Calculated properties

Rb3Au3As2 [R-3m] / r2SCAN+rVV10 / mean atomic volume 29.2 Å^3/atom
FeBr2 [C2/m, monoclinic] / r2SCAN+U+rVV10 / mean atomic volume 25.5 Å^3/atom; vs experiment: FeBr2 (P-3m1): volume 25.63 Å³/atom (293 K, diffraction)
ScPdZnGa [F-43m] / r²SCAN / mean atomic volume 15.9 Å^3/atom
Li3MnTeO6 [C2, monoclinic] / r2SCAN+U / mean atomic volume 10.2 Å^3/atom
AgF2 [Cmce, orthorhombic] / r²SCAN / mean atomic volume 13.9 Å^3/atom; vs experiment: AgF2 (Pbca): volume 13.80 Å³/atom (diffraction)
CaPt2Si2 [I4/mmm, tetragonal] / r²SCAN / mean atomic volume 17.4 Å^3/atom
Cs2Rb3OsO6 [C2/m, monoclinic] / r²SCAN / mean atomic volume 20.5 Å^3/atom
ScNi2Si3 [I4/mmm, tetragonal] / r²SCAN / mean atomic volume 14.0 Å^3/atom
SnBi [P4/nmm, tetragonal] / r2SCAN+rVV10 / mean atomic volume 31.0 Å^3/atom
FrYZnPo3 [Cmcm, orthorhombic] / r2SCAN+rVV10 / mean atomic volume 38.6 Å^3/atom
TaRhPt2 [P4/mmm, tetragonal] / r²SCAN / mean atomic volume 15.2 Å^3/atom
BaCa2Ga2 [C2/m, monoclinic] / r²SCAN / mean atomic volume 34.4 Å^3/atom
FeZrTaO6 [P4_2nm, tetragonal] / r2SCAN+U / mean atomic volume 11.7 Å^3/atom
Ca5Zn2Sn [I4/mcm, tetragonal] / r²SCAN / mean atomic volume 29.9 Å^3/atom
ScCu2P2 [P-3m1, trigonal] / r²SCAN / mean atomic volume 15.4 Å^3/atom
K2BeCl4 [P2_1/m, monoclinic] / r2SCAN+rVV10 / mean atomic volume 25.1 Å^3/atom